Calculated properties

We ran GGA-PBEsol on monoclinic ZrTi$_{3}$Ni$_{4}$In$_{2}$Sb$_{2}$ (C2) and found that its calculated energy gap is 0.4 eV.
We ran HSE on monoclinic Y$_{4}$SSe$_{5}$ (C2/m) (remark: doubtful: it includes the strain energy of another functional's geometry) and found that its enthalpy of formation is -2.1 eV atom⁻¹.
We ran RPA@PBEsol on tetragonal Mn$_{4}$Co$_{3}$Ni (I4/mmm) (remark: doubtful: it includes the strain energy of another functional's geometry) and found that its enthalpy of formation is -0.1 eV atom⁻¹.
We ran rev-vdW-DF2 on CoSb3Se3S5 (Cm) and found that its mean density of states in a window of roughly ±0.4 eV centred on E$_{F}$ is 0.447 states/eV per atom.
We ran DFT-LDA on triclinic C$_{18}$H$_{10}$Cl$_{2}$O$_{2}$S$_{2}$ (P$\bar{1}$) (remark: doubtful: it includes the strain energy of another functional's geometry) and found that its enthalpy of formation is -0.1 eV atom⁻¹.
We ran MGGAC on orthorhombic Co$_{5}$Si (Cmmm) (AFM stacking of FM (100) layers) and found that its mean density of states in a window of roughly ±0.4 eV centred on E$_{F}$ is 0.953 states/eV per atom and its maximum site-projected spin moment is 1.418 Bohr magnetons.
When hexagonal CoNi$_{2}$InSb (P$\bar{6}$m2) (+0.75% uniaxial deformation along [1$\bar{1}$00]) is calculated with OFR2, the mean density of states in a window of roughly ±0.2 eV centred on E$_{F}$ is 0.890 states/eV per atom.
We ran GGA-PBEsol on rhombohedral Ge$_{7}$Si$_{6}$C (R3m) (at a pressure of 8 GPa) and found that its calculated energy gap is 0.0 eV.
We ran HSE06+D3 on monoclinic Ga$_{4}$Se$_{3}$S (Cm) (ordered Cm structure with 44% unlike-atom pairs) and found that its calculated energy gap is 2.1 eV.
We ran OFR2 on orthorhombic MnFe$_{3}$PdNi$_{3}$ (Imm2) and found that its total magnetic moment per atom is 1.7 μB per atom.
When trigonal IrSF (P3m1) is calculated with HSE06+D3, the calculated E$_{g}$^dir is 3.254 eV, the VRH shear modulus G is 32.48 GPa, the isotropic Young's modulus in the Voigt–Reuss–Hill (VRH) scheme is 80.59 GPa, the elastic tensor component C$_{11}$ is 213.0 GPa, the elastic tensor component C$_{12}$ is 59.28 GPa and the elastic tensor component C$_{13}$ is 19.35 GPa.
We ran HSE on monoclinic MnNiV$_{2}$O$_{7}$ (C2) (remark: not the ground state; doubtful: it relaxed to a cell whose proportions differ from the given one's by over 8%) and found that its V/N is 12 A^3/atom.
When Al4B3Sb7 (Imm2) is calculated with GGA-PBEsol, the V/N is 24 A^3/atom.
When trigonal Sn$_{3}$Ge$_{2}$Si (P3m1) (-0.75% equibiaxial strain in (0001)) is calculated with MACE-MPA-0 (machine-learned potential), the elastic strain energy is 0.782 meV/atom and the avg. in-plane stress (+ = tension) is -0.591 GPa.
We ran HSE12 on orthorhombic BaBF$_{5}$ (Pmn2$_{1}$) and found that its calculated E$_{g}$^dir is 10.68 eV and its median optical excitation energy is 19.79 eV.
When Nb2Pt2S6TeSe (Cm) is calculated with r²SCAN, the mean density of states in a window of roughly ±0.4 eV centred on E$_{F}$ is 0.358 states/eV per atom.
When monoclinic W$_{4}$Se$_{5}$S$_{3}$ (Cm) is calculated with r²SCAN+D3(BJ), the cell parameter a is 26.32 Å, the length of lattice vector b is 3.250 Å, the c-axis lattice parameter is 5.620 Å, the density ρ is 8.653 g cm⁻³, the nearest-neighbor distance averaged over all atoms is 2.455 Å and the β (conventional cell) is 101.7 °.
We ran GAM on NaScTe2 (R-3m) and found that its V/N is 31 A^3/atom.
We ran r²SCAN on trigonal CGe$_{13}$Si$_{2}$ (P3m1) and found that its density ρ is 4.977 g cm⁻³, its nearest-neighbor distance averaged over all atoms is 2.353 Å, its cell parameter a is 3.900 Å, its c-axis lattice parameter is 25.64 Å and its mean distance between the carbon site and the 4 closest atoms is 2.244 Å.
We ran HSE06+D3 on rhombohedral COSe (R3m) and found that its V/N is 26 A^3/atom.
We ran r²SCAN on monoclinic YScSe$_{2}$O$_{6}$F$_{2}$ (Pm) (-0.8% equibiaxial strain in (010)) and found that its cell parameter a is 4.219 Å, its length of lattice vector b is 6.861 Å, its c-axis lattice parameter is 6.376 Å, its density ρ is 3.845 g cm⁻³, its nearest-neighbor distance averaged over all atoms is 1.837 Å and its shortest center-to-vertex distance in the Y coordination polyhedron is 2.120 Å.
When trigonal Ta$_{3}$Co$_{2}$Mo$_{4}$ (P$\bar{3}$m1) is calculated with MACE-MPA-0 (machine-learned potential) (remark: without LO-TO splitting), the highest-frequency Γ mode without LO–TO splitting is 176 cm^-1.
We ran r²SCAN-L on tetragonal Ca$_{3}$ScAu$_{4}$ (P4/mmm) (remark: doubtful: it includes the strain energy of another functional's geometry) and found that its enthalpy of formation is -0.8 eV atom⁻¹.
As measured, V3CAs (Cmcm) has a volume of 12.21 Å³/atom (diffraction). When V3CAs (Cmcm) is calculated with HSE, the V/N is 12 A^3/atom.